Calculated properties

crystal  symmetry  case  theory  result  lab value
orthorhombic yttrium scandium aluminum nitride (YSc2AlN4)  Cmmm, No. 65  -  r²SCAN  atomic volume 11.5 Å3/atom  -
perovskite potassium metatantalate  -  (001) biaxial strain, ε = -2%  PW91  atomic volume 12.6 Å3/atom  unstrained KTaO3 (Pm-3m): volume 12.69 Å³/atom (298 K, diffraction)
zinc-blende ZnSe  F-43m, No. 216  under an applied pressure of 1.5 GPa  PET-OMat-S (machine-learned potential)  atomic volume 23.0 Å3/atom  ZnSe (F-43m) at ambient pressure: volume 22.76 Å³/atom (diffraction)
rhombohedral magnesium zinc oxide (MgZnO2)  R-3m, No. 166  (0001) biaxial strain, ε = +4.5%  rigid-ion Morse (force field)  elastic strain energy 38.57 meV atom⁻¹; direction-averaged in-plane stress σip (positive for tension) 13.70 GPa  -
hexagonal Ru-Pt-Ni compound Ru2PtNi  P-6m2, No. 187  -  GGA-PBEsol  atomic volume 13.2 Å3/atom  -
tetragonal Ti-Ag-Al compound TiAgAl2  P4/mmm, No. 123  -  GGA-PBEsol  D(E) averaged from about 0.2 eV below to about 0.2 eV above EF 0.484 states/eV per atom; mean Fermi velocity ⟨vF⟩ 4.573 10⁵ m/s; VRH shear modulus G 65.08 GPa; E_VRH 165.3 GPa; elastic modulus C11 192.1 GPa; elastic modulus C12 78.95 GPa  -
RuCoSi2  P4/mmm  -  GGA-PBEsol  elastic Debye temperature θD 500.2 K  -
hexagonal ruthenium monoaluminide  P63/mmc, No. 194  at the lattice parameters of AgAl  GGA-PBE  D(E) averaged from about 0.2 eV below to about 0.2 eV above EF 1.186 states/eV per atom; mean Fermi velocity ⟨vF⟩ 3.172 10⁵ m/s  -
zinc-blende boron monophosphide  F-43m, No. 216  (001) biaxial strain, ε = +2.4%  GGA-PBEsol  atomic volume 12.0 Å3/atom  unstrained BP (F-43m): volume 11.68 Å³/atom (diffraction)
cubic caesium silver antimony chloride  -  under an applied pressure of 6 GPa  HSE06@PBE  calculated VBM–CBM gap 1.90 eV  -
trigonal cesium palladium carbide (Cs2PdC2)  P-3m1, No. 164  -  LDA  atomic volume 26.7 Å3/atom  volume 29.02 Å³/atom (diffraction)
AuIn2Sn  P-6m2  -  r²SCAN  atomic volume 24.7 Å3/atom  -